rhombohedral Sn4HgPt2 (space group R-3m) by HSE06 → electronic density of states near the Fermi level (within about 0.2 eV) 0.295 states/eV per atom
tetragonal In2HgPt3 (space group P4/mmm), +3% (001) biaxial strain by r2SCAN → electronic density of states near the Fermi level (within about 0.2 eV) 0.414 states/eV per atom, mean in-plane stress (negative in compression) 0.521 GPa
ω-titanium by rVV10 → electronic density of states near the Fermi level (within about 0.2 eV) 1.034 states/eV per atom, mean Fermi velocity ⟨v_F⟩ 2.154 10⁵ m/s
cubic IrHf3 (space group Pm-3n) by PBEsol → electronic density of states near the Fermi level (within about 0.2 eV) 1.152 states/eV per atom
tetragonal Ni2CeSi2 (space group I4/mmm) by MS2 → electronic density of states near the Fermi level (within about 0.2 eV) 1.027 states/eV per atom
tetragonal InRu2Ti2 (space group P4/mbm) by PBEsol → electronic density of states near the Fermi level (within about 0.2 eV) 0.887 states/eV per atom
tetragonal Cu2LiMg3 (space group P4/mmm), same cell size and shape as Mg3LiAg2 by r2SCAN → electronic density of states near the Fermi level (within about 0.2 eV) 0.338 states/eV per atom
B20 AlPt (space group P213), ε_[110] = +1.5%, uniaxial by HSE06 → electronic density of states near the Fermi level (within about 0.2 eV) 0.156 states/eV per atom, strain energy 2.160 meV/atom, axial stress under uniaxial loading (tensile positive) 3.247 GPa
La5CoSn (space group P4/mmm), -3.6% biaxial strain in the (001) plane by r2SCAN (remark: doubtful) → electronic density of states near the Fermi level (within about 0.2 eV) 1.067 states/eV per atom
MnFePtNi5 (space group Amm2), +1% uniaxial strain along [100] by PBEsol → electronic density of states near the Fermi level (within about 0.2 eV) 0.748 states/eV per atom, spin polarization around the Fermi energy -29.26 %, highest spin moment of any atom 3.281 μB, strain energy 0.611 meV/atom, axial stress under uniaxial loading (tensile positive) 1.772 GPa
inverse Heusler GaFeTi2 by SCAN → electronic density of states near the Fermi level (within about 0.2 eV) 1.639 states/eV per atom, mean Fermi velocity ⟨v_F⟩ 1.572 10⁵ m/s
Co2PtAl4 (space group Imm2) by r2SCAN → electronic density of states near the Fermi level (within about 0.2 eV) 0.437 states/eV per atom, Hill shear modulus 68.41 GPa, polycrystalline Young's modulus (Hill) 179.3 GPa, polycrystalline Poisson's ratio ν (Hill average) 0.310, polycrystalline longitudinal elastic wave velocity v_l 5.739 km/s, speed of sound (shear waves, polycrystal) 3.010 km/s
monoclinic Pt4Pd4Fe (space group C2/m) by r2SCAN → electronic density of states near the Fermi level (within about 0.2 eV) 0.995 states/eV per atom, spin polarization around the Fermi energy -23.77 %, highest spin moment of any atom 3.577 μB
V2Pd3 (space group I4/mmm), +3% uniaxial strain along [110] by PBEsol → electronic density of states near the Fermi level (within about 0.2 eV) 1.001 states/eV per atom, strain energy 5.192 meV/atom, axial stress under uniaxial loading (tensile positive) 4.243 GPa
Mo2RhPt (space group Cmmm) by LAK → electronic density of states near the Fermi level (within about 0.2 eV) 0.664 states/eV per atom, mean Fermi velocity ⟨v_F⟩ 5.005 10⁵ m/s
monoclinic CuAg2La2 (space group C2/m) by r2SCAN → electronic density of states near the Fermi level (within about 0.2 eV) 0.764 states/eV per atom
OsF6 (space group R-3) by SCAN+rVV10 → electronic density of states near the Fermi level (within about 0.2 eV) 0.726 states/eV per atom, spin polarization around the Fermi energy 100 %, highest spin moment of any atom 1.450 μB
tetragonal Pt4FePd3 (space group P4/mmm) by OFR2 → electronic density of states near the Fermi level (within about 0.2 eV) 1.372 states/eV per atom, spin polarization around the Fermi energy -2.87 %, highest spin moment of any atom 3.106 μB
D019 Fe3Ge (space group P63/mmc) by BEEF-vdW → electronic density of states near the Fermi level (within about 0.2 eV) 0.621 states/eV per atom, spin polarization around the Fermi energy -24.06 %, highest spin moment of any atom 2.239 μB [lab value: ordered moment = 2 μB (hexagonal kagome, Mn3Sn type, for Fe)]
YAuSi (space group P63/mmc), on the lattice of YCuSi by HSE06 → electronic density of states near the Fermi level (within about 0.2 eV) 0.346 states/eV per atom, Hill shear modulus 79.31 GPa, polycrystalline Young's modulus (Hill) 203.6 GPa, elastic stiffness c11 326.5 GPa, elastic stiffness c12 136.2 GPa, elastic stiffness c13 103.3 GPa
orthorhombic RhCo (space group Pnma), same cell size and shape as CoNi by r2SCAN+rVV10 → electronic density of states near the Fermi level (within about 0.2 eV) 1.047 states/eV per atom, spin polarization around the Fermi energy 16.76 %, highest spin moment of any atom 1.849 μB
hexagonal RuHfGe (space group P-6m2) by HSE06 → electronic density of states near the Fermi level (within about 0.2 eV) 0.445 states/eV per atom, mean Fermi velocity ⟨v_F⟩ 5.848 10⁵ m/s, Hill shear modulus 54.34 GPa, polycrystalline Young's modulus (Hill) 149.0 GPa, elastic stiffness c11 311.4 GPa, elastic stiffness c12 251.0 GPa
Ru5Rh3 (space group Im-3m), on the lattice of Ru5Co3 by r2SCAN → electronic density of states near the Fermi level (within about 0.2 eV) 1.337 states/eV per atom, spin polarization around the Fermi energy -12.50 %, highest spin moment of any atom 1.269 μB
hexagonal Cu7Ti (space group P-6m2) by PBEsol → electronic density of states near the Fermi level (within about 0.2 eV) 0.535 states/eV per atom